Simulation summary

compound  symmetry  system  method  remark  result  expt.
ScIn<sub>2</sub>Mn<sub>3</sub>O<sub>9</sub>  #165  -  PBE+U  -  average volume per atom 11.9 Å3/atom  -
B1 zirconium mononitride  -  under 4 GPa pressure  PBEsol  -  DOS near E<sub>F</sub> (about ±0.2 eV) 0.321 states/eV per atom; average Fermi velocity 10.47 10⁵ m/s; directionally averaged bare plasma frequency 9.057 eV; directionally averaged resistivity–mean free path product 6.488 10⁻¹⁶ Ω m²  ZrN (Fm-3m): plasma energy 7.66 eV (film, 295 K, Drude-Lorentz fit to published optical spectra)
CdHgPBr  #25  -  MACE-MPA-0 (machine-learned potential)  without LO-TO splitting  ω<sub>max</sub>(Γ) 358 cm⁻¹  -
chalcopyrite copper gallium selenide  -  -  r2SCAN+D3(BJ)  -  average volume per atom 21.5 Å3/atom  volume 21.76 Å³/atom (293 K, diffraction)
Rh  Fm-3m  -  PBE  -  K<sub>0</sub> 259 GPa  bulk modulus 270.4 GPa (measurement temperature between 1 and 300 K)
ordered CdS<sub>0.5</sub>Se<sub>0.5</sub>  #31  -  Stillinger-Weber (force field)  -  average volume per atom 26.2 Å3/atom  -
PbSnSeTe  R3m  -  WC  -  average volume per atom 30.4 Å3/atom  -
ordered Hg<sub>0.5</sub>Zn<sub>0.5</sub>S  #8  -3% uniaxial deformation along [010]  r2SCAN  -  a-axis lattice constant 14.88 Å; unit-cell parameter b 3.849 Å; lattice constant c 9.717 Å; crystal density 6.122 g/cc; average nearest-neighbor distance 2.406 Å; minimum first-shell distance around Hg 2.509 Å  -